Benchmark for cubic Rb2SiF6 (Fm-3m)

### Formation energy
| source | value | notes |
|---|---|---|
| measured | -2838 kJ/mol, or -3.268 eV/atom | formation enthalpy, single crystal, 298 K |
| PBE | -3.144 eV/atom | calculated |
| HSE06 | -3.298 eV/atom | calculated |

### Highest zone-center phonon (calculated without LO-TO splitting)
| source | value | notes |
|---|---|---|
| measured | 732 cm⁻¹ | powder, infrared absorption in Nujol mull |
| r²SCAN | 726.5 cm⁻¹ | calculated |
| PBE | 685.7 cm⁻¹ | calculated |
| PBEsol | 717.5 cm⁻¹ | calculated |

### Lattice constant a
| source | value | notes |
|---|---|---|
| measured | 8.45 Å | K2PtCl6 type |
| measured | 8.44 Å | powder, Debye-Scherrer X-ray diffraction |
| measured | 8.47 Å | J1_1 (K2PtCl6 type), diffraction |
| HSE06 | 8.53 Å | calculated |
| PBE | 8.638 Å | calculated |